Within PBEsol, Ta2CSi in #26 is found to have an average volume per atom of 14 Å³/atom.
Pt2LaSrSb2 in #164 was studied in OFR2, where its average volume per atom equals 26 Å³/atom.
Within PBEsol+D3(BJ), LiIn2SbTe2 in I-4m2 (-1.5% biaxial strain in the (110) plane) is found to have an average volume per atom of 31 Å³/atom.
Al2FeY in #63 was studied in PET-OMat-S (machine-learned potential), where its average volume per atom equals 18 Å³/atom.
La2GaAl2Ge in P-6m2 was studied in MS1, where its average volume per atom equals 24 Å³/atom.
Within r2SCAN, MoWNb2 in #99 is found to have an average volume per atom of 17 Å³/atom.
Within PET-MAD-S 1.6 (machine-learned potential), Ga5P4Sb in #160 (at p = 6 GPa) is found to have an average volume per atom of 20 Å³/atom.
RbCl2 in #139 was studied in PBEsol+D3(BJ), where its average volume per atom equals 30 Å³/atom.
CuRu2NbHf2 in #99 was studied in PBEsol, where its average volume per atom equals 16 Å³/atom.
Within HSE06, chalcopyrite lithium indium ditelluride is found to have an average volume per atom of 33 Å³/atom.
Bi2Sr2Ba2O in #139 was studied in HSE12+SOC, where its average volume per atom equals 35 Å³/atom.
Within PBEsol, Sn4Re in #139 is found to have an average volume per atom of 25 Å³/atom.
Al2Ga2PAs3 in #42 was studied in OFR2, where its average volume per atom equals 22 Å³/atom.
Within N12, AuBiS2 in R-3m (-0.75% biaxial strain in the (0001) plane) is found to have an average volume per atom of 28 Å³/atom.
Within PBEsol, ZnPtZr in #189 is found to have an average volume per atom of 17 Å³/atom.
Within LDA, NbFeF6 in #225 (-0.5% biaxial strain parallel to (001)) is found to have an average volume per atom of 15 Å³/atom. As measured, unstrained NbFeF6 (R-3) has a volume of 14.85 Å³/atom (diffraction).